formula; symmetry; case; expt.; method; remark; mean atomic volume [Å^3/atom]
Pb₂HfTiO₆; P4mm; -; -; PBEsol; -; 13
In₂PSb; P4/mmm; -; -; PBEsol; -; 24
ZnSnO₂; P4mm; -; -; PBE+D3(BJ); -; 17
sodium lanthanum titanate; I-42m; -1.5% uniaxial strain along [001]; -; PBE; -; 12
spinel cadmium selenochromite; -; -; volume 22.07 Å³/atom (diffraction); SevenNet-l3i5 (machine-learned potential); -; 23
B2 IrAl; -; at 3 GPa; -; revTPSS; -; 13
TiFeI₆; R3; -; -; LDA; -; 31
GeSiC₂; R3m; -; -; RPBE; -; 12
Sr₃SbCl₃; Pm-3m; -; -; PET-OMat-S+D3(BJ) (machine-learned potential); -; 35
4H-Ag; P63/mmc; -; volume 18.04 Å³/atom (diffraction); PBEsol; -; 17
La2Ag3Pd3Al4; Amm2; -2.4% biaxial strain in the (100) plane; -; PBE; -; 19
paraelectric lithium metatantalate; -; at 8 GPa; LiTaO3 (R3c) at ambient pressure: volume 10.56 Å³/atom (diffraction); PBEsol; -; 10
IrBi₃; Im-3; -; -; PBEsol; -; 28
B6P3AsSb2; Pm; -; -; SevenNet-0 (machine-learned potential); -; 14
SrB6; Pm-3m; -; -; revPBE+U; -; 11
LiInIr₄O₈; F-43m; +1% biaxial strain in the (001) plane; -; PBE; -; 13
Hf2Au3Ga3; Amm2; -2.4% uniaxial strain along [001]; -; MACE-MPA-0 (machine-learned potential); -; 17
beta-quartz silicon(IV) oxide; -; -; volume 13.23 Å³/atom (diffraction); AM05; -; 14
HfZrN₂; P-6m2; -3% uniaxial strain along [0001]; -; PET-MAD-S 1.6 (machine-learned potential); -; 12
In₅GaN₆; Cm; -; -; PET-MAD-S 1.6 (machine-learned potential); -; 15
olivine LiNiAsO₄; -; -; -; PBE+U; -; 11
CoCuAl₂; R3m; -; -; PBE; -; 13
cubic cesium cadmium tribromide; -; -; volume 30.28 Å³/atom (diffraction); MACE-MPA-0 (machine-learned potential); -; 36
Mn₂ZnS₃; C2/c; -; -; PET-OMat-S (machine-learned potential); not the ground state; 17